Simulation summary

formula, space group, case, functional, theoretical VBM–CBM gap [eV], experimental value
VZrSi₂O₇, C2, spins ferromagnetic, HSE06, 2.85, -
SiC, P6₃/mmc, -, revTPSS, 1.12, "SiC (6H, P63mc): band gap 3.02 eV (low temperature)"
NaBrF₂, R-3m, -3.6% biaxial strain in the (0001) plane, DD-RSH-CAM, 5.59, -
osbornite (TiN), -, -, r2SCAN, 0.00, "band gap 0 eV (rock-salt (B1), a metal, no gap)"
In₂CuPdNi₂, P-6m2, -, TM, 0.00, -
SiNH₆F, R3m, -, HSE06+D3, 6.64, -
GaSCl, Amm2, +0.75% biaxial strain in the (001) plane, HSE12, 4.20, -
Co₇Al₂Ru₃, P3m1, -, r2SCAN, 0.00, -
Al₃In₃P₂Sb₃As, P1, on the lattice of In3Ga3P2Sb3As, HSE06, 1.10, -
CuSO₄, C2/c, -, mBEEF, 1.43, -
Pt₂SnHfSe₈, C2/m, -, MS1, 0.00, -
ZrSeTe, I2₁2₁2₁, +0.5% uniaxial strain along [010], evGW0@r2SCAN, 2.34, -
ZnCs₂Si, Cmcm, "-3% biaxial strain in the (001) plane, other dimensions held", HSE06, 0.99, -
HfLi₂BaSe₄, I-42m, -, M06, 3.94, -
ScSr₂O₃F, P4/nmm, -, CAM-B3LYP, 8.23, "ScSr2O3F (K2MgF4-type layered perovskite, I4/mmm): band gap 5.38 eV (powder, diffuse reflectance spectroscopy)"
Fe₃As₂O₈, P-1, -, r2SCAN, 0.46, -
Pb₃S₂Te, C2/m, C2/m order, r2SCANh, 1.11, -
SnIn₂MgAs₄, Aem2, -, PBEsol, 0.00, -
ZrMgAg₂SeS₃, Pm, -, HSEsol, 1.65, -
V₂CdSe₄, C2/m, -, TM, 0.00, -
CTe₂, Pbcn, -, DD-r2SCANH, 2.00, -
sellaite (MgF₂), -, +1% biaxial strain in the (110) plane, r2SCAN, 7.95, unstrained MgF2 (P42/mnm): optical gap 11.8 eV (single crystal)
BaNiPb2, Cmcm, -, HISS, 0.00, -
Mg₃BeS₄, I-42m, -, GLLB-SC, 6.13, -
InAg₆Ni₃Sb, Cm, -0.5% uniaxial strain along [010], HSE06, 0.00, -
Cr7Ge, Pm-3, -, TM, 0.00, -
ordered BaTe₀.₅Se₀.₅S, Pm, -, optB88-vdW, 0.24, -
Ti₃Nb₂S₂Se₈, P3m1, -, HSE06, 0.00, -
Ga₄Ir₂Sc, R-3m, -, HSE06, 0.00, -
K4AuI2Cl, Imma, -, BEEF-vdW, 3.28, -
Y2S2Te, P-3m1, -, r2SCANh, 2.47, -
MgKAsO₄, I-4, -, HSEsol, 5.86, -